{"compound": "alpha-Zn2BaAs2", "method": "optB86b-vdW", "formation energy [eV/atom]": -0.7}
{"compound": "Ta2AlC MAX phase", "space_group": "P63/mmc", "method": "vdW-DF2", "volume [Å³/atom]": 15}
{"compound": "D024 Pd3Hf", "space_group": "P6_3/mmc", "method": "revTPSS", "volume [Å³/atom]": 15, "observed": "volume 15.57 Å³/atom (diffraction)"}
{"compound": "Cu3Mg(OH)6Cl2", "space_group": "P-3m1", "method": "BLYP", "spin moment of Cu [μB]": 0.60}
{"compound": "2H-molybdenum diselenide", "method": "revPBE+D3", "static dielectric constant": 16, "observed": "static permittivity 20 (in the basal plane)"}
{"compound": "perovskite potassium nickel trifluoride", "space_group": "Pm-3m", "method": "PBE+D3", "remark": "in its own antiferromagnetic order", "net magnetic moment [μB/atom]": 0.0}
{"compound": "HoNiSb", "space_group": "F-43m", "system": "on the r2SCAN structure", "method": "an optimally tuned hybrid", "remark": "4f levels left out", "computed least direct gap [eV]": 1.48}
{"compound": "brucite magnesium hydroxide", "space_group": "P-3m1", "method": "BLYP", "remark": "the highest polar mode's", "TO phonon at Γ [cm⁻¹]": 3735}
{"compound": "chalcopyrite cadmium silicon arsenide", "method": "PBE", "remark": "of the electrons alone, at long wavelengths", "refractive index": 3.78, "birefringence": 0.0590}
{"compound": "Cd4P2I3", "space_group": "Pbca", "method": "B3LYP", "computed least direct gap [eV]": 2.36}
{"compound": "TiBaSi3O9", "space_group": "P-6c2", "method": "RPBE", "formation energy [eV/atom]": -2.8}
{"compound": "V2GeC MAX phase", "system": "at the r2SCAN geometry", "method": "RPA", "bulk modulus [GPa]": 196, "observed": "bulk modulus 165 GPa (MAX phase)"}